Task: estimate the MACE-MPA-0 (machine-learned potential) result for SnIn7Cu4Ni2 (Pm).
Answer: V/N 20.1 Å³ per atom

Experimentally, C4H12I4N2 (P-1) has a volume of 14.31 Å³/atom (85 K, diffraction).
Task: estimate the PET-OMAD-S (machine-learned potential) result for C4H12I4N2 (P-1) (remark: doubtful: it relaxed to a cell whose proportions differ from the given one's by over 8%).
Answer: V/N 14.8 Å³ per atom

Task: estimate the PBE+U result for Mn2FeF9 (C2/c).
Answer: total magnetic moment per atom 1.08 μB/atom

Experiment gives unstrained ZrO2 (monoclinic, P21/c) a smallest direct gap of 5.3 eV (electron energy loss spectroscopy).
Task: estimate the GW (G0W0@HSE06) result for orthorhombic-I ZrO2 (Pbca) (+0.8% biaxial strain in the (001) plane).
Answer: calculated minimum vertical band gap 5.854 eV

Q: What does HSE06+D3(BJ) give for Ta3AsS6 (P21/m)?
A: The calculated band gap is 0.00 eV.

Task: estimate the PBEsol result for ScAu4As2 (P42/mnm).
Answer: E_form -0.16 eV/atom

Task: estimate the SevenNet-0 (machine-learned potential) result for Ti3Ru4Sb (R-3m).
Answer: E_form -0.65 eV/atom

Task: estimate the rev-vdW-DF2 result for ZrTiSe2S2 (P2/m) (+1.5% biaxial strain in the (100) plane, other dimensions held).
Answer: calculated band gap 0.00 eV

Task: estimate the HSE06 result for PbSbSe2I (C2/m).
Answer: calculated band gap 1.34 eV

Task: estimate the TPSSh result for C6I6 (P21/c) (-2.25% biaxial strain in the (001) plane, other dimensions held).
Answer: calculated band gap 1.86 eV

Q: What does rev-vdW-DF2 give for TiZrSrBaO6 (F-43m) (+1.5% uniaxial strain parallel to [001])?
A: The electron band mass is 0.60 m₀.

Q: What does HSE06 give for V2OH2F2 (C2/c)?
A: The calculated band gap is 2.78 eV.